ordered In0.5Al0.5BO3 [R-3] by r2SCAN meta-GGA -> ΔEf -2.6 eV/atom
Pd13Be11Al2 [Cmmm] by r2SCAN meta-GGA -> calculated bandgap 0.0 eV
Pt3Ge (211) surface [I4/mcm] by r2SCAN meta-GGA -> work function Φ 5.2 eV
Ti3O3N2 [Cmcm] by HSE06 hybrid DFT -> calculated minimum vertical gap between the valence and conduction bands 3.46 eV, theoretical density 3.98 g cm⁻³, signed distance to the hull of all other phases (positive above) 52 meV per atom
ScBi3S6 [R-3] by HSE06 hybrid DFT -> calculated minimum vertical gap between the valence and conduction bands 2.36 eV
CoReP (210) surface [Pnma] by r2SCAN meta-GGA -> specific surface energy 1.9 J m⁻²
orthorhombic vanadia [Pmmn], neutral O-site vacancy (v_{O}), O-rich by r²SCAN+rVV10 -> E_f 2.1 eV
Mg2Cu2Li2PH4Cl9 [P1] by r²SCAN+U, scaled to measurement -> Eem(Mn²⁺) from r²SCAN+U 1.97 eV
vacancy-ordered double perovskite caesium hafnium iodide by HSE06+D3 -> V/N 41 Å3/atom; vs experimental value: volume 43.46 Å³/atom (diffraction)
Pd8AsS [P-4] by HSE06 hybrid DFT -> magnetization M 0.0 μB per atom
IrPbNaI6 [P312] by r2SCAN meta-GGA -> calculated minimum vertical gap between the valence and conduction bands 1.88 eV
CoLaSi (110) surface [P213] by r2SCAN meta-GGA -> r2SCAN energy change on adsorption of CH4 without dissociation -0.19 eV
Zn8Sb15IF64 [Cm] by rev-vdW-DF2 -> ΔEf -2.3 eV/atom
barium diselenide (0001) surface [P63/mmc] by r²SCAN+rVV10 (remark: the crystal distorts in a learned potential) -> ionization energy (IE) calculated with a semilocal XC functional 5.10 eV, semilocal EA 3.33 eV
PtCo3 [P21/m] by r2SCAN meta-GGA -> theoretical density 12.75 g cm⁻³, signed distance to the hull of all other phases (positive above) 97 meV per atom, energy of cohesion 4.99 eV/atom, electronic density of states at the Fermi level N(EF) 0.81 per eV per atom
BaIn2SiSe2S4 [P31] by HSE06+D3 -> ΔEf -1.1 eV/atom
Ni2WTa3N (311) surface [Fd-3m], no spin by DFT (PBEsol) -> specific surface energy 3.3 J m⁻²
CaBe(CO3)2 [P-4] by r2SCAN meta-GGA -> calculated minimum vertical gap between the valence and conduction bands 6.15 eV
MnMg2N2 [C2/m] by HSE06 hybrid DFT -> calculated bandgap 0.2 eV
Sc3Cu4Te6 [C2/m] by r²SCAN+rVV10 -> V/N 24 Å3/atom
Ir2W (010) surface [Pnma], slab: large by r2SCAN meta-GGA -> adsorption energy of H2O calculated with the r²SCAN functional -0.95 eV, adsorption energy of NH3 calculated with the r²SCAN functional -1.41 eV, E_ads(H2O) − E_ads(NH3) (r2SCAN) 0.45 eV
AlFe6Ge (112) surface [P4/mmm] by r2SCAN meta-GGA -> specific surface energy 2.0 J m⁻²
CdHf [P4mm] by r2SCAN meta-GGA -> bulk modulus B0 88 GPa
Bi4O7 [P-1] by HSE06 hybrid DFT -> ΔEf -1.0 eV/atom
Cu24Al7Sn [Fm-3m] by r2SCAN meta-GGA -> theoretical density 7.71 g cm⁻³, signed distance to the hull of all other phases (positive above) 32 meV per atom, energy of cohesion 3.95 eV/atom, electronic density of states at the Fermi level N(EF) 0.24 per eV per atom
CaAl2SiO6 [C2] by r2SCAN meta-GGA -> bulk modulus B0 150 GPa
Hf2CN [R-3m] by r2SCAN meta-GGA -> ΔEf -1.6 eV/atom
Zr8C5O4 [C2/m], (30-2) surface by r2SCAN meta-GGA -> work function Φ 2.7 eV
Ti5Hg4 [P4/nmm] by r2SCAN meta-GGA -> theoretical density 10.27 g cm⁻³, signed distance to the hull of all other phases (positive above) 69 meV per atom, energy of cohesion 2.87 eV/atom, electronic density of states at the Fermi level N(EF) 0.80 per eV per atom
ScP2O2N3 [P21/c] by r2SCAN meta-GGA -> shear modulus of elasticity 87 GPa, Young's modulus 218 GPa
In7Pt2Ca [I4/mmm], neutral In-site vacancy (V_{In}), In-rich by r2SCAN meta-GGA -> E_f 1.2 eV
Cd3MgGeS6 (001) surface [Cc] by r2SCAN meta-GGA (remark: may be polar) -> specific surface energy 0.5 J m⁻²